Computed values

tetragonal MgKAs (P4/nmm), +3% biaxial strain in the (100) plane | PBE | cell volume per atom 28.9 Å³/atom
tetragonal Ti<sub>2</sub>SnPb<sub>3</sub>O<sub>9</sub> (P4mm) | r2SCAN (remark: doubtful: it relaxed to a cell whose proportions differ from the given one's by over 8%) | cell volume per atom 13.5 Å³/atom
orthorhombic VTiGe<sub>2</sub>Si<sub>2</sub> (F222), +1.6% uniaxial strain along [100] | PET-OMAD-S (machine-learned potential) | cell volume per atom 14.1 Å³/atom
trigonal ScLaO<sub>3</sub> (P3m1) | WC | cell volume per atom 13.6 Å³/atom; vs measured: ScLaO3 (Pnma): volume 13.31 Å³/atom (diffraction)